Computed values

With B3LYP, we obtain for Pb2VO8Se2Cl (P21, No. 4) a formation energy of -1.41 eV atom⁻¹.

When FeCaSi2O6 (C2/c) is measured, the bulk modulus is 119 GPa (hedenbergite, K' assumed 4, DAC powder XRD). Calculations on FeCaSi2O6 (C2/c, No. 15) with PBE0, Reuss's bound, as under hydrostatic pressure yield a bulk elastic modulus of 101 GPa.

Calculations on pyrochlore Ti2Yb2O7 with vdW-DF3-opt2 yield an elastic stiffness c33 of 324 GPa, an elastic stiffness c44 of 92.4 GPa and an elastic stiffness c66 of 92.4 GPa.

Experimentally, CoS2 (Pa-3) has a = 5.52 Å (cattierite, natural mineral, minor Ni and Fe). Calculations on cattierite (CoS2) with rVV10 yield a lattice parameter along the a axis of 5.583 Å.

When SnNiHf (F-43m) is measured, the shear modulus is 65.9 GPa (half-Heusler, isotropic polycrystal, printed as c44, RUS), the Young's modulus is 161.1 GPa (half-Heusler, polycrystal, hot-pressed, RUS) and the Poisson's ratio is 0.223 (half-Heusler, polycrystal, hot-pressed). Calculations on half-Heusler SnNiHf (F-43m, No. 216) with HSE06+D3 yield an isotropic shear modulus of 96.5 GPa, an E_iso of 239 GPa, a polycrystalline Poisson's ratio ν of 0.238, an elastic stiffness c11 of 293 GPa, an elastic stiffness c12 of 81.1 GPa and an elastic stiffness c13 of 81.1 GPa.

Measurements on Al2CuO4 (Fd-3m) find a = 8.086 Å (partly inverse spinel, inversion parameter 0.20). Calculations on Al2CuO4 spinel with LAK yield a lattice parameter along the a axis of 8.128 Å.

Experiment gives NiLiPO4 (Pnma) an optical gap of 5.1 eV (powder, main absorption edge in diffuse reflectance). With HSE06+D3, we obtain for olivine-type NiLiPO4 (remark: D3 may have made this false) a theoretical smallest direct gap of 5.70 eV.

With PBE0, Reuss's bound, as under hydrostatic pressure, we obtain for Cs2W3O12Te (P63, No. 173) a bulk elastic modulus of 39 GPa.

In the lab, La5Si3 (I4/mcm) shows a volume of 28.05 Å³/atom (diffraction). Calculations on La5Si3 (I4/mcm) with RPBE yield a volume per atom of 28.8 Å3/atom.

Measurements on BiPdEr (F-43m) find a Young's modulus of 110 GPa (half-Heusler, polycrystal, spark plasma sintered, PEM). With PBEsol, we obtain for BiPdEr (F-43m, No. 216) an isotropic shear modulus of 43.3 GPa, an E_iso of 112 GPa, a polycrystalline Poisson's ratio ν of 0.298, an elastic stiffness c11 of 147 GPa, an elastic stiffness c12 of 65.4 GPa and an elastic stiffness c13 of 65.4 GPa.

Experiment gives BeAl2O4 (Pnma) a band gap of 9.0 eV (chrysoberyl, single crystal). Calculations on BeAl2O4 (Pnma) with HSE06 yield a theoretical E_g of 8.34 eV.

With r²SCAN+D4, we obtain for CuHgSe2O6 (P21/c, No. 14) a formation energy of -0.77 eV atom⁻¹.